PET-OMat-S (machine-learned potential) run on Co5Cu3 in Pmm2 finished: volume = 11.2 Å³/atom
PBEsol+SOC run on Pd9NiAg2 in P4/mmm, -2% biaxial strain in the (001) plane finished: calculated band gap = 0.00 eV
DFT (r2SCAN) run on MoNi4 in I4/m, +2% biaxial strain in the (110) plane finished: lattice constant c = 3.593 Å, ρ = 9.507 g/cc, mean nearest-neighbour (NN) spacing = 2.504 Å, shortest Mo–neighbor distance in the first coordination shell = 2.513 Å, maximum distance from Mo to its first-shell neighbors = 2.567 Å, ε⊥ (normal to the (110) plane) = -2.111 % [experiment: unstrained MoNi4 (D1a, I4/m): a = 5.73, c = 3.57 Å]
PET-OMat-S (machine-learned potential) run on Nb2Mo5 in R-3m (remark: without LO-TO splitting) finished: highest-frequency Γ mode without LO–TO splitting = 244 cm-1
r2SCAN+D3(BJ) run on V5Te2 in I4/mmm finished: volume = 17.1 Å³/atom
DFT (PBEsol) run on KBaP in F-43m finished: polycrystalline Poisson's ratio ν (Hill average) = 0.298, vL (polycrystal) = 3.668 km/s, aggregate shear-wave velocity VS = 1.968 km/s, Debye temperature from elastic wave velocities = 198.5 K
OFR2 run on HfAgSi2 in P4/nmm finished: formation energy per atom = -0.28 eV atom⁻¹
HSE12s run on ordered Zr0.5Ti0.5S0.5Se1.5 in Pm finished: calculated band gap = 0.54 eV
PET-OMat-S (machine-learned potential) run on Ti2Fe7 in Fmmm finished: formation energy per atom = -0.16 eV atom⁻¹
hybrid DFT (HSE06) run on Ce2N2Cl5 in Cmmm finished: electronic density of states near the Fermi level (within about 0.2 eV) = 0.683 states/eV per atom
DFT (PBEsol) run on Cu4Al2InBS8 in C2, -0.5% isotropic strain within the (001) plane finished: reciprocal of the direction-averaged inverse hole effective mass = 0.749 m_e, strain energy per atom = 0.511 meV atom⁻¹, mean in-plane normal stress in the tension-positive convention = -0.803 GPa
DFT (PBEsol) run on Pb6S2SeTe3 in Pmmm finished: volume = 30.3 Å³/atom
PET-OMat-S (machine-learned potential) run on Ca3Ni7SiGe in R-3m, ordering with R-3m symmetry, 100% of pairs unlike finished: Hill-averaged shear modulus GH = 49.64 GPa, Young's modulus (Voigt–Reuss–Hill average) = 127.0 GPa, max. Γ phonon freq. (computed cell) = 392.0 cm-1, configurational energy (R3m ordering taken as zero) = 0.099 meV atom⁻¹, polycrystalline Poisson's ratio ν (Hill average) = 0.279, vL (polycrystal) = 5.299 km/s
hybrid DFT (HSE06) run on monoclinic Cu2GeS3 in Cc, -3% biaxial strain in the (100) plane, other dimensions held finished: calculated band gap = 1.70 eV [experiment: unstrained Cu2GeS3 (Cc): band gap = 1.65 eV (powder, 295 K, quantum-efficiency edge)]
r2SCAN+D3(BJ) run on C30H12O4 in P-1, 2 GPa (remark: doubtful) finished: effective mass of electrons = 2.43 m_e
optB88-vdW run on ZrPdGa in P6_3/mmc finished: volume = 17.2 Å³/atom